Calculated properties

Br4Tl2Zn (P2_1, #4) / DFT (PBE) / harmonic average of the effective mass of holes over crystal directions: 2.418 m_e
Bi2GeSnTe5 (P1, #1), P1 ordering, 56% unlike pairs / DFT (PBE) / relative energy E_rel (reference: Cm ordering): 0.958 meV/atom
Ba2LaIrO6 (R-3) / MACE-MPA-0 (machine-learned potential) / V/N: 16.2 Å3/atom
Hf2LaNaO6 (Amm2, #38) / DFT (r2SCAN) / calculated energy gap: 4.29 eV
NbO4Ti (I-4m2, #119), (001)-plane biaxial strain: +3.6%, cell clamped out of plane / CHGNet 0.3.0 (machine-learned potential) / E_strain: 30.72 meV/atom / mean biaxial stress (tension positive): 9.921 GPa
GeSb2Te4 (I-4m2, #119) / DFT (PBEsol) (remark: doubtful: it includes the strain energy of another functional's geometry) / enthalpy of formation: 0.00 eV/atom [lab value: GeSb2Te4 (layered tetradymite-like, R-3m): formation enthalpy = -79.14 kJ/mol (298 K, silver-saturated, extrapolated from 455-505 K, EMF of galvanic cells)]
NiWO4 (P2/c) / DFT (PBE) / net magnetic moment μ: 0.33 μB/atom
Ag3In2Sn (P4/mmm, #123) / DFT (LDA) / V/N: 19.6 Å3/atom
O4TaY (P-4m2, #115) / DFT (PBEsol) (remark: without LO-TO splitting) / highest phonon wavenumber at q = 0 (without LO–TO splitting): 664 cm-1 [lab value: O4TaY (M fergusonite (monoclinic)): highest zone-centre phonon = 825 cm⁻¹ (Raman-active modes only, Raman spectroscopy)]
Sb2SeTe2, sheet, +1.2% biaxial strain in its plane / DFT (LDA) / calculated energy gap: 0.46 eV
AsIn3P2 (Pmm2, #25), -1% (001) biaxial strain / DFT (r2SCAN) / V/N: 26.4 Å3/atom
HfSe4Sn (Cmmm, #65) / DFT (LDA) / mean density of states in a window of roughly ±0.2 eV centred on EF: 0.239 states/eV per atom
CGeSnV (P-4m2, #115) / DFT (PBE) / enthalpy of formation: 0.54 eV/atom
O3Te3W2 (Cmm2, #35), external pressure of 4 GPa / DFT (r2SCAN) / V/N: 24.3 Å3/atom
AgAu2Bi (P-6m2, #187) / PET-OMat-S (machine-learned potential) / min. optical phonon freq. at Γ (imag. as negative): 66.48 cm-1
CdMg3O4 (Pm-3m, #221), -1% (001) biaxial strain / BLYP / E_strain: 1.794 meV/atom / mean biaxial stress (tension positive): -2.550 GPa
HfSSe (P3m1, #156), external pressure of 1 GPa / optB88-vdW / calculated energy gap: 0.53 eV
C5HfSi4 (P3m1, #156) / HSE06@PBE / calculated energy gap: 1.86 eV
Cd2Mg3O5 (Immm, #71), (001)-plane biaxial strain: +3%, cell clamped out of plane / DFT (PBEsol) / effective mass of electrons: 0.23 m_e
L12 Pd3Sn (Pm-3m, #221) / MACE-MPA-0+D3(BJ) (machine-learned potential) (remark: without LO-TO splitting) / highest phonon wavenumber at q = 0 (without LO–TO splitting): 211 cm-1
MgSe5Zn4 (R3m, #160) / SevenNet-l3i5 (machine-learned potential) / elastic constant C44: 15.52 GPa
BrCl3K4 (Pmmm, #47), (010)-plane biaxial strain: +2.4%, cell clamped out of plane / LAK (remark: doubtful) / harmonic average of the effective mass of holes over crystal directions: 1.087 m_e
BiSbTl2 (P4/mmm, #123), at the lattice parameters of In2SbBi / LAK / mean density of states in a window of roughly ±0.2 eV centred on EF: 0.433 states/eV per atom
BiNaS2 (I4_1/amd, #141), -2% (001) biaxial strain / DFT (PBEsol) / out-of-plane strain ε⊥ for the (001) orientation: 0.968 %
CdSSeZn (Pmm2, #25), +0.75% (100) biaxial strain / DFT (r2SCAN) / calculated minimum direct band gap: 1.382 eV [lab value: Cd0.5Zn0.5S0.5Se0.5 (wurtzite, P63mc): band gap = 2.45 eV (film, 300 K, optical transmission)]
Ti3CoSi4 (Pmmm), at 16 GPa / DFT (PBEsol) / net magnetic moment μ: 0.00 μB/atom
Cr3N7Ti4 (C2/m, #12), at the lattice parameters of Zr4Cr3N7 / DFT (PBEsol) / nearest-neighbor distance averaged over all atoms: 2.109 Å / average nearest-neighbor distance at the 6-coordinate Ti site: 2.207 Å
rock-salt ClTl (Fm-3m, #225) / DFT (PBEsol) (remark: doubtful) / εs: 18.3 [lab value: ClTl (phase not stated): static permittivity = 31.9 (at 1 MHz)]
PbH2 (Pnma) / DFT (PBEsol) / calculated minimum direct band gap: 0.928 eV
BaSrTi2O6 (P4/mmm) / DFT (r2SCAN) (remark: doubtful) / harmonic average of the effective mass of holes over crystal directions: 1.195 m_e
S3Te5W4 (Pm, #6), +2% axial strain in the [010] direction / r2SCAN+D3(BJ) / longest W–neighbour distance in the first coordination sphere: 2.845 Å / average lateral strain: -0.564 %
ZrN (P63/mmc), +1% uniaxial strain along [0001], other dimensions held / DFT (r2SCAN) (remark: doubtful) / average band velocity magnitude at EF: 4.621 10⁵ m/s